DFT results

AgSbBr4 (C2/c) by QSGW -> E_g^dir (QSGW) 4.06 eV
Mn-Pd compound Mn2Pd3 (Cmmm), (110) face by r²SCAN -> workfunction 4.36 eV
terbium manganese silicide TbMn2Si2 (I4/mmm), (001) face by r²SCAN -> workfunction 3.19 eV
CdAlSbS (I212121), (001) surface, slab: large by the study of adsorption in HSE06+D4 (starting from r2SCAN's structures) -> H adsorption energy (HSE06+D4) 0.72 eV
Ca7MgZr12O32 (Cm), no spin by r²SCAN -> crystal density 4.32 g/cm3, cohesive energy 6.91 eV/atom
CuAlP2S6 (R3) by r²SCAN -> ΔH_f -0.54 eV/atom
cubic MgZrF6 by r²SCAN -> volume per atom 15.9 Å³/atom
barium gallium oxide Ba12Ga3O4 (Im-3) by r2SCAN+rVV10 -> ΔH_f -1.34 eV/atom
strontium lead sulfide SrPb3S4 (Pm-3m) by r2SCAN+rVV10 -> crystal density 6.57 g/cm3, formation energy with respect to competing phases -3 meV atom⁻¹, cohesive energy 4.08 eV/atom
In2SiS4 (C2/m) by HSE -> valence band complexity factor N_v*K* from HSE06 7.4, smallest principal hole effective mass (HSE06) 0.18 m_e, HSE06 hole effective mass along the heaviest direction 1.75 m_e, min[E_VB1(k) − E_VB2(k)] for the top two valence bands near the VBM (HSE06) 1.73 eV, assured hole complexity factor calculated with the HSE06 hybrid functional 3.2, assured m*_DOS,h (HSE06) 1.01 m_e
Ta-W compound Ta5W3 (P4/mmm), (110) face by r²SCAN (remark: on (110), next to Ta and W) -> energy barrier for N2 dissociation from the molecularly adsorbed state (r²SCAN) 0.93 eV, N2 dissociated-state energy with the fragments next to each other (r2SCAN meta-GGA) -4.34 eV
monoclinic HfO2 (P21/c) by r2SCAN0 -> computed direct gap E_g^dir 6.94 eV, crystal density 10.21 g/cm3, formation energy with respect to competing phases -405 meV atom⁻¹; vs measured: smallest direct gap = 5.61 eV (monoclinic, powder, 300 K, diffuse reflectance), density = 10.108 g/cm³ (monoclinic, baddeleyite type, 298 K, X-ray density)
stannite Ag2CdGeSe4 by r²SCAN -> bulk modulus 53 GPa
calcium bismuth bromide Ca4BiBr5 (C2/m) by r2SCAN+rVV10 -> shear elastic modulus 13 GPa, E-modulus 32 GPa
Mg-Tl compound Mg8Tl (C2/m), (110) face by r²SCAN -> workfunction 3.79 eV
magnesium scandium chromium sulfide Mg2ScCr3S8 (R-3m) by r²SCAN (remark: the magnetic order is undecided) -> site magnetic moment (max.) 2.79 μ_B, spontaneous magnetization 0.38 T, min(E_non-FM) − E_FM -2 meV per magnetic atom
WGeAs (C2/m) by r²SCAN -> crystal density 10.87 g/cm3, formation energy with respect to competing phases 48 meV atom⁻¹, cohesive energy 4.91 eV/atom, DOS at the Fermi level 0.11 per eV per atom
V-Co compound V2Co (I4/mmm) by r²SCAN -> site magnetic moment (max.) 1.49 μ_B, spontaneous magnetization 0.46 T, absolute DOS spin polarization at E_F 58 %, min(E_non-FM) − E_FM 37 meV per magnetic atom
Sc3Ga5O12 (Ia-3d), Hg on Ga's site by r2SCAN, against HSE06's band edges -> defect acceptor level above the valence band edge 2.05 eV, depth ΔE of the deepest defect level from the closer of E_c and E_v 2.05 eV
Cd3SiO5 (P4/nmm), neutral V(O), O-rich growth conditions by r²SCAN -> E_form 2.91 eV
zirconium gallium nitride Zr3GaN (Cmcm) by r²SCAN -> volume per atom 17.2 Å³/atom
Nb-Cu-Ga compound Nb2Cu3Ga (P63/mmc), (21-30) face by r²SCAN -> workfunction 4.29 eV
MAX-phase Nb2GaC, dilute Mn impurity by r²SCAN -> Mn solution enthalpy 0.49 eV, solution energy of Mn referenced to its chemical potential at saturation 0.58 eV, Mn solute misfit volume ΔV -0.6 Å^3
orthorhombic SrPbO3 by G0W0 from r2SCAN (with r2SCAN's spin-orbit coupling added) -> computed spin-orbit-corrected G0W0 minimum direct gap 1.56 eV, computed direct QP gap minus fundamental QP gap (G_0W_0, SOC included) 0.00 eV